Calculated properties

1. tetragonal HgIn2S4 in I-4: PET-OMat-S (machine-learned potential) (remark: without LO-TO splitting) ω_max(Γ) 302 cm-1
2. tetragonal Sn2GeSiO8 in I-4: MACE-MPA-0 (machine-learned potential) elastic stiffness constant C44 27.35 GPa, Poisson's ratio from the Hill-averaged bulk and shear moduli 0.382, longitudinal sound velocity v_l (polycrystalline) 6.431 km/s, polycrystalline shear wave velocity 2.807 km/s, θ_D from the mean sound velocity 432.2 K
3. CuPt-ordered In0.5Ga0.5Sb: PBEsol volume 31.6 Å³ per atom
4. GaAl3N4 in Cm: PBEsol CBM effective mass 0.27 m0
5. orthorhombic RbEuBr3 in Cmcm: PBE+U net magnetic moment μ 1.40 μ_B/atom
6. VCrCl6, two-dimensional structure, in-plane ε_xx = ε_yy = +3%: CHGNet 0.3.0 (machine-learned potential) strain energy 5.815 meV/atom, mean in-plane stress (σ_xx + σ_yy)/2 (negative in compression) 0.813 N/m
7. α-quartz SiO2 in P3221, +3.6% biaxial strain in the (0001) plane, other dimensions held: PBEsol strain energy 6.012 meV/atom, mean in-plane stress (negative in compression) 2.425 GPa
8. cubic BaTiO3 in Pm-3m, +1.6% isotropic strain within the (001) plane: revPBE strain energy 5.890 meV/atom, mean in-plane stress (negative in compression) 4.317 GPa
9. TiMoSe4 in P-6m2: PBE+D3(BJ) density of states within about 0.2 eV of the Fermi energy 0.227 states/eV per atom
10. beta-brass (CuZn) in Pm-3m, -1.2% biaxial strain in the (110) plane: PBE volume 12.9 Å³ per atom [experimental value: unstrained CuZn (Pm-3m): volume = 12.77 Å³/atom (diffraction)]
11. LuScGaAlO6 in Cm: mBJ theoretical smallest direct gap 5.377 eV
12. calcite-type FeCO3, +0.8% isotropic strain within the (0001) plane: LDA net magnetic moment μ 0.80 μ_B/atom
13. trigonal MoSSe in P3m1: LDA theoretical smallest direct gap 0.614 eV
14. orthorhombic MgPb2Se2Te in Imm2, +1.5% isotropic strain within the (010) plane: MACE-MPA-0 (machine-learned potential) strain energy 4.296 meV/atom, mean in-plane stress (negative in compression) 1.513 GPa
15. orthorhombic NaLa4MnO8 in Cmmm: r²SCAN maximum local spin moment 3.590 Bohr magnetons
16. tetragonal NaYGe2O6 in P4/mmm: LDA (remark: doubtful: it includes the strain energy of another functional's geometry) E_f -2.41 eV per atom